{"compound": "CdHgZnS3", "space_group": "Cm", "system": "Se incorporated on the S sublattice (next to 3 Cd and 1 Hg), on 1 of 18 sublattice sites", "method": "r²SCAN", "lattice constant a [Å]": 13.39, "lattice constant b [Å]": 4.032, "lattice constant c [Å]": 11.60, "mean distance from the doped site to its 4 nearest neighbours [Å]": 2.624, "change in volume per atom [%]": 0.725}
{"compound": "MoS2", "system": "Nb incorporated on the Mo sublattice in a sheet, on 1 of 12 sublattice sites", "method": "HSE", "ionization energy [eV]": 6.28}
{"compound": "HfTiSi2(010)", "space_group": "P21/m", "system": "film 7.4 angstroms in thickness", "method": "GGA-PBEsol", "work function [eV]": 3.82}
{"compound": "Cu6GaSn", "space_group": "P-6m2", "method": "vdW-DF-cx", "density of states within about 0.4 eV of the Fermi level [states/eV per atom]": 0.299}
{"compound": "NbCo2Al", "space_group": "P4/mmm", "system": "(110) surface, 7.9 Å film", "method": "r²SCAN", "density of states within about 0.2 eV of the Fermi level [states/eV per atom]": 1.038}
{"compound": "TiNbRu2(110)", "space_group": "P4/mmm", "system": "film 4.3 angstroms in thickness", "method": "AM05", "remark": "doubtful", "density of states within about 0.2 eV of the Fermi level [states/eV per atom]": 0.815}
{"compound": "Al5P2As2Sb", "space_group": "Imm2", "system": "(010) surface, 8.1 Å film", "method": "DFT-LDA", "ionization energy [eV]": 5.06}
{"compound": "half-Heusler HfPdSn", "space_group": "F-43m", "system": "neutral Sn vacancy, 24-atom cell, from the pure elements", "method": "GGA-PBEsol", "remark": "doubtful: it includes the strain energy of another functional's geometry", "defect formation energy [eV]": 4.19}
{"compound": "cubic BAs", "method": "DFT-LDA", "theoretical widest gap near the Fermi level [eV]": 1.197, "theoretical gap between filled and empty levels [eV]": 1.197, "expt.": "band gap = 1.82 eV (cubic (zinc blende), single crystal, 300 K, UV-visible absorption)"}
{"compound": "thortveitite-type Mg2As2O7(110)", "system": "film 10.3 angstroms in thickness", "method": "GGA-PBE", "remark": "doubtful: the cells may differ in a second way, such as a distortion that only some of them made, so their differences needn't come from the stated change", "theoretical smallest direct gap [eV]": 3.199}
{"compound": "W(110)", "system": "film 20.1 angstroms in thickness", "method": "WC", "density of states within about 0.2 eV of the Fermi level [states/eV per atom]": 0.582}
{"compound": "FeNiP", "space_group": "P-62m", "system": "neutral Fe-on-P antisite defect (next to 3 Fe and 6 Ni), 27-site supercell", "method": "GGA-PBE", "density of states within about 0.4 eV of the Fermi level [states/eV per atom]": 0.727, "spin polarisation near the Fermi level [%]": -48.27, "net spin moment of the cell [μB]": 18.23, "largest spin moment on one atom [μB]": 2.854}
{"compound": "α-quartz SiO2", "space_group": "P3121", "system": "N incorporated on the O sublattice, on 1 of 18 sublattice sites", "method": "PBE+D3(BJ)", "net spin moment of the cell [μB]": 1, "largest spin moment on one atom [μB]": 0.910}
{"compound": "W4Mo3", "space_group": "I4/mmm", "system": "neutral W vacancy (next to 8 Mo), 35-atom cell, W-rich", "method": "PET-OMAD-S (machine-learned potential)", "defect formation energy [eV]": 3.20}
{"compound": "Ti2Pt2GeSi", "space_group": "R3m", "system": "neutral Ti-on-Pt antisite (next to 1 Ge, 3 Si and 4 Ti), 24-atom cell", "method": "GGA-PBEsol", "mean outward shift of the defect site's first shell of neighbours [Å]": 0.008, "largest shift of a host atom [Å]": 0.029}
{"compound": "Cu4IBr3", "space_group": "P-43m", "method": "GFN1-xTB (tight binding)", "longitudinal speed of sound in a polycrystal [km/s]": 3.707, "transverse speed of sound in a polycrystal [km/s]": 1.629, "elastic Debye temperature [K]": 185.2}
{"compound": "Cd2Zn3S3Se2", "space_group": "R3m", "method": "MACE-MPA-0+D3(BJ) (machine-learned potential)", "remark": "without LO-TO splitting", "top optical phonon [cm-1]": 326}
{"compound": "CuInO2", "space_group": "R3m", "method": "GGA-PBE", "lattice constant a [Å]": 3.481, "lattice constant c [Å]": 16.34, "density [g/cm³]": 6.111, "mean distance to the nearest neighbour [Å]": 2.076, "shortest distance between two atoms [Å]": 2.029}
{"compound": "MgZnSSe(11-20)", "space_group": "P3m1", "system": "film 8.1 angstroms in thickness", "method": "HSEsol", "theoretical band gap [eV]": 3.54}
{"compound": "NaLiCdSiO4", "space_group": "Pmm2", "method": "GGA-PBEsol", "mean electron mass [m_e]": 0.28}
{"compound": "chalcopyrite CuAlSe2(110)", "system": "film 10.0 angstroms in thickness", "method": "r²SCAN0", "electron affinity [eV]": 3.65}
{"compound": "MgSnI6", "system": "isolated sheet", "method": "DFT-LDA", "electron affinity [eV]": 5.66}
{"compound": "HfIrSi2", "space_group": "Pmn21", "method": "GGA-PBE", "density of states within about 0.2 eV of the Fermi level [states/eV per atom]": 0.402}
{"compound": "Na6SO5", "space_group": "P3", "method": "GGA-PBEsol", "remark": "doubtful", "hole mass (harmonic mean over directions) [m_e]": 2.469}